Simulation summary

Q: What does r²SCAN+rVV10 give for (ClO2)OsF6 [Pmmn]?
A: The density is 4.35 g/cm³, the energy above competing phases is 20 meV/atom and the cohesive energy is 3.44 eV/atom.

Task: estimate the HSE06 result for LaBiOSe2 [P4/nmm].
Answer: calculated least direct gap 1.05 eV

Q: What does r²SCAN+rVV10 give for Mg3MnTe4 [Amm2]?
A: The volume is 34.1 Å³/atom.

Q: What does r²SCAN give for KCrO2Cl2 [P-1]?
A: The volume is 24.0 Å³/atom.

In the lab, Na3NbO4 (form A, monoclinic, C2/m) shows a density of 3.84 g/cm³ (X-ray density, Z = 8, X-ray powder diffraction).
Q: What does r²SCAN give for Na3NbO4 [Pmn21]?
A: The density is 2.99 g/cm³ and the cohesive energy is 5.02 eV/atom.

Task: estimate the HSE06 result for rhombohedral perovskite BiAlO3.
Answer: calculated band gap 4.06 eV

Q: What does r²SCAN+rVV10 give for Rb2NiCl6 [P6_3mc]?
A: The calculated band gap is 0.95 eV.

Task: estimate the r²SCAN result for Au2GaAl [P2_1/m].
Answer: bulk modulus 110 GPa

Q: What does r²SCAN give for YNiIn2 [Cmcm]?
A: The formation energy is -0.54 eV/atom.

Task: estimate the GGA-PBEsol result for K2NbBr4F2 [C2/m].
Answer: strongest hopping in the frontier d bands 0.061 eV, spread of the frontier d orbitals' levels 0.00 eV, width of the frontier d band 0.53 eV and dimensions in which the strong hoppings join the ions 2

Task: estimate the r²SCAN+U result for Al5CrO8(OH)2 [P1].
Answer: shear modulus 154 GPa and Young's modulus 377 GPa

Task: estimate the GGA-PBE result for nickel chromate [Cmcm].
Answer: density 4.12 g/cm³, energy above competing phases -66 meV/atom and cohesive energy 5.01 eV/atom

Task: estimate the r²SCAN result for LaNiPO [P4/nmm].
Answer: bulk modulus 103 GPa

Task: estimate the r²SCAN+rVV10 result for SrGeP2 [Pna2_1].
Answer: volume 24.8 Å³/atom

Task: estimate the r²SCAN+U result for Ba2CoNbO6 [Fm-3m] (without spin polarization).
Answer: bulk modulus 175 GPa

Task: estimate the r²SCAN+rVV10 result for Rb6OBr2 [Fm-3m].
Answer: volume 42.5 Å³/atom

Task: estimate the r²SCANh result for Mg3ZnS4 [I-42m].
Answer: calculated least direct gap 4.33 eV, density 2.53 g/cm³ and energy above competing phases 33 meV/atom

Task: estimate the r²SCAN+U result for NaMnFeF6 [P4_2nm].
Answer: volume 12.8 Å³/atom

Task: estimate the HSE06 result for TlAgF2 [C2/c].
Answer: calculated band gap 2.46 eV

Q: What does r²SCAN+D4 give for BiSb3O4Br4 [Amm2]?
A: The exfoliation energy is 14.8 meV/Å², the depth of a free layer's highest filled level below the vacuum's is 6.95 eV, the net moment of a free layer is 0 μB per nm², the calculated excess of a free layer's least direct gap over its band gap is 0.04 eV and the calculated excess of a free layer's band gap over the crystal's is 0.18 eV.

When PdSe2 (Pbca) is measured, the volume is 21.20 Å³/atom (diffraction).
Q: What does r²SCAN+rVV10 give for orthorhombic palladium diselenide?
A: The volume is 21.9 Å³/atom.

Q: What does HSEsol give for CuGaGeS4 [I-4]?
A: The volume is 19.6 Å³/atom.

Experiment gives RuBr3 (P63/mcm) a volume of 26.69 Å³/atom (293 K, diffraction).
Task: estimate the r²SCAN+rVV10 result for ruthenium(III) bromide [R-3].
Answer: volume 26.3 Å³/atom

Q: What does r²SCAN give for U2PN2 [P-3m1]?
A: The volume is 16.5 Å³/atom.